1. BiGaO3 in R3c: PBE cell parameter a 5.598 Å, lattice parameter c 13.98 Å, density ρ 8.579 g/cm³, average nearest-neighbor distance ⟨dNN⟩ 2.026 Å, mean Ga–neighbor distance (6 nearest neighbors) 2.043 Å
2. Bi4S3Te3 in C2/m: PBE+D3(BJ) cell parameter a 20.24 Å, lattice parameter b 4.184 Å, lattice parameter c 7.142 Å, density ρ 7.242 g/cm³, average nearest-neighbor distance ⟨dNN⟩ 2.859 Å, interaxial angle β in the conventional cell 94.50 degrees
3. Ni2YSi2 in I4/mmm, Cu(Ni), 10% Cu doping: PBE cell parameter a 3.974 Å, lattice parameter c 9.580 Å, mean dopant–neighbour distance over the 4 closest atoms 2.364 Å, atomic volume change ΔΩ/Ω0 0.492 %
4. ZnMn2Te3 in P-3m1: PBEsol cell parameter a 3.915 Å, lattice parameter c 9.963 Å
5. CsCl-type AlSc, Ta(Sc), site fraction 1/16: PBEsol cell parameter a 3.334 Å, mean dopant–neighbour distance over the 8 closest atoms 2.842 Å, atomic volume change ΔΩ/Ω0 -1.050 %
6. monoclinic Ni3Se4: PBE cell parameter a 11.98 Å, lattice parameter b 3.678 Å, lattice parameter c 6.210 Å, density ρ 6.923 g/cm³, average nearest-neighbor distance ⟨dNN⟩ 2.429 Å, interaxial angle β in the conventional cell 120.4 degrees; vs lab value: a = 12.15 Å (powder, diffraction, on the paper's own axes), density 6.88 g/cm³ (wilkmanite)
7. MoWS2Te2 in P3m1: PBE+D3(BJ) cell parameter a 3.313 Å, lattice parameter c 25.83 Å
8. Hg4SeTe3 in R3m: PBE cell parameter a 4.644 Å, lattice parameter c 45.41 Å